First-principles data

β-Co by DFT (PBEsol) → density of states within about 0.4 eV of the Fermi level 1.143 states/eV per atom, spin polarisation near the Fermi level -60.81 %, largest spin moment on one atom 1.604 μB, Drude plasma energy (mean over directions) 7.504 eV, resistivity times mean free path, ρλ (mean over directions) 4.460 10⁻¹⁶ Ω m² [measured: Co (P63/mmc): plasma energy = 3.97 eV (Drude fit by eye to infrared optical constants), product of resistivity and mean free path = 12.2 10⁻¹⁶ Ω m² (film, by Fuchs' model, Fuchs-Sondheimer fit of resistivity against thickness); Co (cubic close-packed (fcc), nanocrystalline, Fm-3m): ordered moment = 1.8 μB (film, 21.6 nm, for Co, 300 K, SQUID magnetometry)]
HfSi$_2$N$_4$ (No. 9) by DFT (PBEsol) → calculated band gap 1.9 eV
(110)-oriented RuRh$_2$CoAl$_4$ surface (No. 99), thickness t = 10.4 Å by DFT (PBEsol) → work function 4.9 eV
(001)-oriented Fe surface (No. 225), thickness t = 15.3 Å by MEAM (force field) → surface energy 2.4 J/m² [measured: Fe (phase not stated): mean surface energy = 2.1 J/m² (generally measured just below melting point)]
ordered Sn$_{0.5}$Si$_{0.5}$O$_2$ (No. 65) by DFT (PBE) → volume 10 Å³ per atom
LuZrAu4 (C2/m) by DFT (PBEsol) → density of states within about 0.4 eV of the Fermi level 0.346 states/eV per atom
thortveitite-type In$_2$Si$_2$O$_7$, substitutional nitrogen on the oxygen site (site 2 of 3), 7.14% N substitution by DFT (PBEsol) → lattice constant a 6.658 Å, lattice constant b 8.683 Å, lattice constant c 4.764 Å, mean distance from the doped site to its 2 nearest neighbours 1.675 Å, change in volume per atom 0.894 %
Zn2SSe (P3m1), neutral Se-on-S antisite, 36-atom cell, from the pure elements by MACE-MPA-0 (machine-learned potential) → formation energy 0.2 eV
(010)-oriented ordered Mg$_{0.25}$Zn$_{0.75}$O surface (No. 38), thickness t = 4.0 Å by PW91 (remark: doubtful: it includes the strain energy of another functional's geometry) → surface energy 2.6 J/m²
(100)-oriented PtNiSi$_2$ surface (No. 31), thickness t = 10.6 Å by DFT (PBE) → surface energy 1.6 J/m²
Ag$_3$Cu$_3$N$_2$ (No. 115), substitutional lead on the silver site (site 2 of 2), 1 of 12 replaced by DFT-LDA (remark: doubtful) → net spin moment of the cell 0.004 μB, largest spin moment on one atom 0.002 μB
LiYS$_2$ (No. 166), neutral lithium vacancy, supercell of 28 atoms by DFT (PBE) → mean outward shift of the defect site's first shell of neighbours 0.073 Å, largest shift of a host atom 0.084 Å
(10$\bar{1}$0)-oriented ordered Zr$_{0.5}$Ti$_{0.5}$N surface (No. 166), thickness t = 4.5 Å by DFT (PBE) → surface energy 2.5 J/m²
Ta$_2$Nb$_4$C$_3$ (No. 8) by RPBE → density of states within about 0.4 eV of the Fermi level 0.419 states/eV per atom
(010)-oriented TiW$_2$ surface (No. 65), thickness t = 20.2 Å by DFT (PBEsol) → calculated band gap 0.0 eV
InGa$_2$Al$_3$Sb$_6$ (No. 5) by PET-OMat-S+D3(BJ) (machine-learned potential) → shear modulus (Hill average) 26.37 GPa, Young's modulus (Hill average) 67.45 GPa, highest zone-centre vibration of the computed cell 321.5 cm⁻¹, energy of mixing from GaAlSb2 and InAlSb2 in the P-4m2 structure 1.171 meV/atom, Poisson's ratio (Hill average) 0.279, Vickers hardness (empirical estimate) 3.982 GPa